Formula; Space group; System; Theory; Remark; Result; experimental value
MoNi₂Si₂; P4/mbm; -; rVV10; doubtful: it includes the strain energy of another functional's geometry; ΔEf -0.3 eV/atom; -
Ba₃SrV₂O₈; Amm2; -; DFT (PBEsol); -; "average DOS within approximately ±0.4 eV of the Fermi level 0.337 states/eV per atom; near-EF spin polarization 69.57 %; largest atomic spin magnetic moment 0.731 Bohr magnetons; energy relative to the composition-weighted average of Sr₂VO₄ and Ba₂VO₄ in their I4/mmm forms 9.970 meV per atom"; -
WIr₃Co₂; C2/m; (110) surface, 7.6 Å slab; hybrid DFT (HSE06); -; theoretical band gap 0.0 eV; -
wurtzstannite Cu₂ZnSnS₄; -; -; WC; -; volume 20 Å^3/atom; Cu2ZnSnS4 (I-4): volume 20.02 Å³/atom (293 K, diffraction)
ZrPtGa; P-62c; Y_{Zr}, 1 of 12 replaced; DFT (PBEsol); -; average DOS within approximately ±0.4 eV of the Fermi level 0.411 states/eV per atom; -
SrCaCr2O8; I-4m2; (100) surface, 7.4 Å film; PBEsol+U; -; ionization potential 7.2 eV; -
Cu₂O; Pn-3m; Ru_{Cu}, 1 of 16 replaced; DFT (PBEsol); -; energy of substitution 2.2 eV; -
TaNi₄Ga; C2/m; (010) surface, 7.8 Å slab; DFT (r2SCAN); -; workfunction 4.6 eV; -
kermesite (Sb₂OS₂); P-1; atomically thin sheet, thickness 1 layer; DFT (r2SCAN); -; effective mass of electrons 0.82 m_e; -
MnRuNiAl; F-43m; (110) surface, 4.1 Å slab; DFT (r2SCAN); -; net spin moment 1.1 μB per atom; -
Y₆CoCu₅; Immm; (001) surface, 7.2 Å slab; r2SCAN+rVV10; doubtful: it includes the strain energy of another functional's geometry; surface energy σ 1.3 J/m^2; -
K2TiWN4; I-4; neutral Ti-on-W antisite, 40-atom cell; hybrid DFT (HSE06); -; "theoretical largest energy gap near the Fermi level 2.528 eV; theoretical highest occupied to lowest unoccupied eigenvalue gap 0.000 eV; total spin magnetic moment of the cell 2 Bohr magnetons; largest atomic spin magnetic moment 0.324 Bohr magnetons"; -
Cu₄MnSe₄; I-42m; (001) surface, 16.7 Å slab; DFT (r2SCAN); -; net spin moment 0.3 μB per atom; -
CsBeF₃; P2₁2₁2₁; (100) surface, 9.6 Å slab; r2SCAN-L; -; ionization potential 6.8 eV; -
La₃In₄Ge; I4/mcm; neutral In_{La} (10-fold site), 32-atom supercell; r2SCAN+SOC; -; average DOS within approximately ±0.4 eV of the Fermi level 0.580 states/eV per atom; -
Ca4InSb; P4/mmm; -; hybrid DFT (HSE06); -; average DOS within approximately ±0.4 eV of the Fermi level 0.238 states/eV per atom; -
Mg₂CdZnO₄; P-4m2; Ag_{Zn}, 1 of 8 replaced; DFT (r2SCAN); -; "total spin magnetic moment of the cell 1 Bohr magnetons; largest atomic spin magnetic moment 0.352 Bohr magnetons"; -
ordered Cd₀.₂Zn₀.₈Te; I-4; (100) surface, 14.6 Å slab; HISS+SOC; -; theoretical lowest direct bandgap 2.215 eV; -
Te₂SeO₇; Pmn2₁; atomically thin sheet, 2-layer; rVV10; -; electron affinity (EA) 5.5 eV; -
Zr4O; R-3; neutral O vacancy (site 1 of 2), 30-atom cell; DFT (PBEsol); -; average DOS within approximately ±0.4 eV of the Fermi level 0.737 states/eV per atom; -
kotulskite (PdTe); P6₃/mmc; (10-10) surface, 14.4 Å slab; DFT (PBEsol); -; workfunction 4.8 eV; -
Zr₂Al₃; Fdd2; (100) surface, 7.2 Å slab; DFT (r2SCAN); -; theoretical band gap 0.0 eV; -
Ba2UNiO6; Fm-3m; neutral U vacancy, 40-atom cell, from the pure elements; DFT (r2SCAN); doubtful; ΔEf 15.8 eV; -
ilmenite-type CaSnO₃; -; Mo_{Sn}, 1 of 6 replaced; DFT (r2SCAN); -; theoretical largest energy gap near the Fermi level 2.184 eV; undoped CaSnO3 (R-3): band gap 4.4 eV (powder, optical absorption)